DFT results

With PBE, we obtain for Bi4PO4Cl (space group C2/m, No. 12) a volume of 19 Å³/atom.

With MACE-MPA-0 (machine-learned potential), we obtain for Pt3SiGe (space group Cmcm) a volume of 16 Å³/atom.

Calculations on In2Ga3AlSb3As3 (space group Cm, No. 8) with PBE+D3(BJ) yield a volume of 28 Å³/atom.

Calculations on SnGe (space group P-3m1, No. 164) with r2SCAN yield a volume of 29 Å³/atom.

With GFN1-xTB (tight binding), we obtain for SnGe3 (space group P3m1, No. 156) a volume of 26 Å³/atom.

With SCAN, we obtain for cubic indium monophosphide (space group F-43m, No. 216) a volume of 25 Å³/atom. When it is measured, the volume is 25.27 Å³/atom (diffraction).

With SevenNet-l3i5+D3(BJ) (machine-learned potential), we obtain for H2CdO2 (space group P-3m1, No. 164) a volume of 10 Å³/atom. Experimentally, H2CdO2 (Cm) has a volume of 9.85 Å³/atom (diffraction).

Calculations on In6AlGaN8 (space group Cm) with PBE yield a volume of 15 Å³/atom.